rhombohedral Bi [R-3m] / PBE / cell volume per atom 36.8 Å3/atom; vs measured: volume = 35.07 Å³/atom (78 K, diffraction)
nickel hexachlorostannate (NiSnCl₆) [R3], at the lattice parameters of NiSnBr₆ / LDA / largest on-site spin moment 1.433 Bohr magnetons